Computed values

DFT-PBE gives Cu2Sb-type Fe$_2$As (+0.75% biaxial strain in the (001) plane) a DOS within ~0.2 eV of E$_F$ of 0.894 states/eV per atom, a spin polarization near the Fermi level of -70.07 %, a largest on-site spin moment of 2.549 μ_B, an elastic strain energy of 0.455 meV per atom and a mean in-plane stress σ$_∥$ (positive = tensile) of 1.220 GPa. As measured, unstrained Fe2As (P4/nmm) has an ordered moment of 2.05 μB (for Fe, 290 K, Fe II site).

DFT-PBEsol gives anatase IrO2 (I41/amd) a DOS within ~0.2 eV of E$_F$ of 0.603 states/eV per atom, a G$_{Hill}$ of 79.72 GPa, a polycrystalline Young's modulus (Hill) of 211.9 GPa, a ΔE relative to the rutile structure of 302.8 meV per atom, a Poisson's ratio ν$_H$ in the Hill approximation of 0.329 and a longitudinal sound speed in the polycrystalline material of 5.501 km s⁻¹.

optB86b-vdW predicts that SbNbCSn (P3m1) (at 0.5 GPa) (remark: doubtful) has a DOS within ~0.2 eV of E$_F$ of 0.718 states/eV per atom.

DFT-PBE gives GeAlAsSe (P4/mmm, no. 123) a DOS within ~0.2 eV of E$_F$ of 0.201 states/eV per atom, an average electron speed at the Fermi level of 9.378 10⁵ m/s, a G$_{Hill}$ of 48.02 GPa, a polycrystalline Young's modulus (Hill) of 117.2 GPa, a C$_{11}$ of 138.8 GPa and a C$_{12}$ of 50.75 GPa.

DFT (r2SCAN) gives MoAs2 (C2/m) a DOS within ~0.2 eV of E$_F$ of 0.328 states/eV per atom.

DFT (LDA) gives NbTa$_3$C$_4$ (R$\bar{3}$m, no. 166) (+3% biaxial strain in the (0001) plane, other dimensions held) a DOS within ~0.2 eV of E$_F$ of 0.362 states/eV per atom and a mean in-plane stress σ$_∥$ (positive = tensile) of 21.44 GPa.

SCAN gives Ti2PN (P4/mmm) (at 6 GPa) a DOS within ~0.2 eV of E$_F$ of 0.532 states/eV per atom and an average electron speed at the Fermi level of 5.618 10⁵ m/s.

DFT (LDA) predicts that 2H-TaS2 (P63/mmc) has a DOS within ~0.2 eV of E$_F$ of 0.758 states/eV per atom.

DFT (r2SCAN) predicts that ScH$_2$ (Fm$\bar{3}$m, no. 225) (on the lattice of LuH2) has a DOS within ~0.2 eV of E$_F$ of 0.261 states/eV per atom and an average electron speed at the Fermi level of 5.301 10⁵ m/s.

PW91 predicts that InAlAs2 (P-6m2) (remark: doubtful) has a DOS within ~0.2 eV of E$_F$ of 0.440 states/eV per atom.

PBE+D3(BJ) gives a sheet of PbGeS2Se2 a DOS within ~0.2 eV of E$_F$ of 0.275 states/eV per atom.

DFT-PBEsol predicts that anti-NiAs-type NbN has a DOS within ~0.2 eV of E$_F$ of 0.202 states/eV per atom, an average electron speed at the Fermi level of 4.742 10⁵ m/s, a G$_{Hill}$ of 209.9 GPa, a polycrystalline Young's modulus (Hill) of 523.1 GPa, a C$_{11}$ of 617.4 GPa and a C$_{12}$ of 230.6 GPa. When NbN (hexagonal epsilon, P63/mmc) is measured, the shear modulus is 201 GPa (ceramic, 300 K, ultrasonic measurements) and the Young's modulus is 510 GPa (ceramic, 300 K, ultrasonic measurements).

DFT (r2SCAN) predicts that Nb$_3$Ti$_3$C$_4$ (P$\bar{3}$m1, no. 164) (at 5 GPa) has a DOS within ~0.2 eV of E$_F$ of 0.414 states/eV per atom.

DFT-PBE gives NiZrSi$_4$ (R$\bar{3}$m, no. 166) (on the lattice of TiNiSi4) a DOS within ~0.2 eV of E$_F$ of 0.259 states/eV per atom.

DFT-PBEsol gives Ti3MoN2 (Imm2) a DOS within ~0.2 eV of E$_F$ of 0.700 states/eV per atom.

DFT-PBEsol predicts that VNbO4 (Cmmm) (+0.5% biaxial strain in the (001) plane) has a DOS within ~0.2 eV of E$_F$ of 0.535 states/eV per atom, a spin polarization near the Fermi level of 82.23 %, a largest on-site spin moment of 1.477 μ_B, an elastic strain energy of 0.537 meV per atom and a mean in-plane stress σ$_∥$ (positive = tensile) of 1.868 GPa.

optB88-vdW predicts that MoSnSe$_4$ (P$\bar{6}$m2, no. 187) has a DOS within ~0.2 eV of E$_F$ of 0.322 states/eV per atom.

rev-vdW-DF2 predicts that GaAl3 (C2/m) has a DOS within ~0.2 eV of E$_F$ of 0.410 states/eV per atom.

DFT-PBE predicts that HfN (P6$_3$/mmc, no. 194) has a DOS within ~0.2 eV of E$_F$ of 0.263 states/eV per atom.

PBE+D3 predicts that CdHgCa$_4$Li$_2$ (R$\bar{3}$m, no. 166) has a DOS within ~0.2 eV of E$_F$ of 0.943 states/eV per atom.

revPBE gives AgCo (P$\bar{6}$m2, no. 187) a DOS within ~0.2 eV of E$_F$ of 0.919 states/eV per atom, an average electron speed at the Fermi level of 3.690 10⁵ m/s, a spin polarization near the Fermi level of -68.11 % and a largest on-site spin moment of 1.885 μ_B.

rev-vdW-DF2 predicts that Ti$_2$SnCGe$_2$ (P3m1, no. 156) has a DOS within ~0.2 eV of E$_F$ of 0.575 states/eV per atom.

DFT (r2SCAN) predicts that GePb$_3$C$_3$Sn (Pmm2, no. 25) (-2.25% uniaxial strain along [100]) has a DOS within ~0.2 eV of E$_F$ of 0.177 states/eV per atom and a uniaxial stress (tension positive) of -2.486 GPa.

DFT-PBEsol gives PtGe$_3$Se$_3$Te (P4/mmm, no. 123) (remark: doubtful) a DOS within ~0.2 eV of E$_F$ of 0.250 states/eV per atom.